{"compound": "KInC4", "space_group": "P6/mmm, No. 191", "method": "r²SCAN+rVV10, for the best-conducting or the mean polarisation", "lowest plasmon energy for the most conductive or the average polarisation [eV]": 1.86}
{"compound": "NaBF4", "space_group": "I-42m, No. 121", "method": "DFT (r2SCAN)", "average volume per atom [Å³/atom]": 11.5, "experiment": "NaBF4 (Cmcm): volume = 12.11 Å³/atom (diffraction)"}
{"compound": "Mg2In", "space_group": "P-62m, No. 189", "method": "DFT (r2SCAN)", "r2SCAN plasma frequency [eV]": 6.18, "phonon-limited resistivity at 77 K from the Ziman formula (r2SCAN) [micro-ohm cm]": 2.60, "temperature coefficient of the phonon-limited resistivity at 300 K in r2SCAN [% per K]": 0.35, "Drude relaxation time at 300 K (r2SCAN) [fs]": 9.7, "r2SCAN electrical resistivity anisotropy ratio (max/min)": 1.63, "ρ_ph(300 K) along the best-conducting direction (r2SCAN) [micro-ohm cm]": 9.80}
{"compound": "ZrSiS", "space_group": "P4/nmm, No. 129", "method": "DFT (r2SCAN)", "average volume per atom [Å³/atom]": 17.1, "experiment": "volume = 16.86 Å³/atom (diffraction)"}
{"compound": "BaCuGe", "space_group": "P-6m2, No. 187", "method": "DFT (PBEsol)", "electron-phonon-coupling-weighted log-average phonon energy [meV]": 10.2, "London penetration depth λ_L in the clean limit [nm]": 60, "superconducting coherence length in the clean limit [nm]": 221, "Fermi-surface variation of the superconducting energy gap Δ [%]": 45, "λ × mean-squared phonon energy [meV²]": 88}
{"compound": "KBaP", "space_group": "P-62m, No. 189", "method": "r²SCAN+rVV10", "ρ [g/cm^3]": 3.56, "energy relative to the most stable decomposition products [meV per atom]": 42, "atomization energy per atom [eV/atom]": 3.08}
{"compound": "CaZr(BO3)2", "space_group": "R-3", "method": "DFT (r2SCAN)", "maximum eigenvalue of the hole effective-mass tensor [mₑ]": 5.69, "VB1–VB2 splitting at the VBM [eV]": 0.59, "minimum energy separation to the next conduction band for states near the CBM [eV]": 0.34, "smallest energy separation to the next band among states near the valence band maximum [eV]": 0.29, "energy of the lowest opposite-spin conduction state above the conduction band minimum [eV]": 0.00, "energy separation between the VBM and the opposite-spin valence band edge [eV]": 0.00}
{"compound": "alpha-NaAlO2", "space_group": "R-3m, No. 166", "method": "hybrid DFT (HSE06)", "computed band gap [eV]": 6.84}
{"compound": "Cr5B3", "space_group": "I4/mcm, No. 140", "method": "r²SCAN, from the optical spectrum", "intraband plasma frequency [eV]": 4.58}
{"compound": "BaW2P2", "space_group": "Amm2, No. 38", "method": "DFT (r2SCAN)", "E_f [eV/atom]": -0.62}
{"compound": "Bi2Al4O9", "space_group": "Pbam", "method": "an optimally tuned hybrid (PBE-based)", "tuned short-range exact-exchange mixing parameter [%]": 33.2, "spatial spread of the Wannier orbital on which the hybrid functional is tuned [Å²]": 1.06}
{"compound": "KBi2SbO6", "space_group": "R3", "method": "DFT (r2SCAN)", "ρ [g/cm^3]": 6.97, "energy relative to the most stable decomposition products [meV per atom]": 25, "atomization energy per atom [eV/atom]": 4.01}
{"compound": "Pd5AlI2", "space_group": "I4/mmm, No. 139", "method": "isotropic Eliashberg theory in PBEsol", "superconducting transition temperature from isotropic Eliashberg theory [K]": 0.0}
{"compound": "ice XIc (H2O)", "method": "r²SCAN+D4", "E_f [eV/atom]": -1.06, "experiment": "H2O (ice I (hexagonal), P63/mmc): formation enthalpy = -292.72 kJ/mol, or -1.0113 eV/atom (273 K)"}
{"compound": "LuYTe6", "space_group": "Amm2", "method": "r²SCAN+rVV10", "solar-weighted absorptance of a planar surface [%]": 42, "negative of the ratio of the real to the imaginary part of the permittivity at 633 nm": 1.20, "reflectance at 633 nm [%]": 65, "light transmittance τ_v of a layer of thickness 10 nm under daylight illumination [%]": 72, "polarised reflectance contrast ΔR at 633 nm [points]": 57}
{"compound": "cubic perovskite KCaH3", "method": "the Bethe-Salpeter equation (on r²SCAN's bands)", "lowest singlet exciton binding energy from the Bethe–Salpeter equation [eV]": 1.024, "first bright exciton energy above S_1 [meV]": 119, "total oscillator strength of the lowest bright exciton [per nm³]": 9.25, "first bright exciton's oscillator strength in its most strongly absorbed polarisation [per nm³]": 9.2, "exciton singlet–triplet splitting [meV]": 386.0}
{"compound": "PmTaO4", "space_group": "P2_1/c, No. 14", "system": "start: r²SCAN", "method": "GW (G0W0 from r²SCAN)", "remark": "4f levels left out", "computed band gap [eV]": 5.68}
{"compound": "UO2F2", "space_group": "R-3m, No. 166", "method": "the Bethe-Salpeter equation (on r²SCAN's bands)", "total oscillator strength of the lowest bright exciton [per nm³]": 1.14, "exciton singlet–triplet splitting [meV]": 675.8, "lowest singlet exciton binding energy from the Bethe–Salpeter equation [eV]": 3.732, "first bright exciton energy above S_1 [meV]": 2045}
{"compound": "BaAl2F8", "space_group": "I-42m, No. 121", "method": "DFT (r2SCAN)", "computed minimum vertical gap between the valence and conduction bands [eV]": 8.27}
{"compound": "CaCdSb2", "space_group": "P4/nmm", "method": "r²SCAN+rVV10", "E_f [eV/atom]": -0.62}
{"compound": "MgSiO3", "space_group": "Pbcn", "method": "DFT (r2SCAN)", "ρ [g/cm^3]": 3.10, "energy relative to the most stable decomposition products [meV per atom]": 6, "atomization energy per atom [eV/atom]": 6.04, "experiment": "density = 3.1 g/cm³ (protoenstatite, 293 K)"}
{"compound": "Nd3Te4", "space_group": "I-43d, No. 220", "method": "DFT (r2SCAN)", "E_f [eV/atom]": -1.68}
{"compound": "Y2InAl3", "space_group": "P6_3/mmc, No. 194", "method": "r²SCAN, for the best-conducting or the mean polarisation", "lowest plasmon energy for the most conductive or the average polarisation [eV]": 13.87}
{"compound": "NbP3O10", "space_group": "P2_1, No. 4", "method": "DFT (r2SCAN)", "static relative permittivity": 6.3}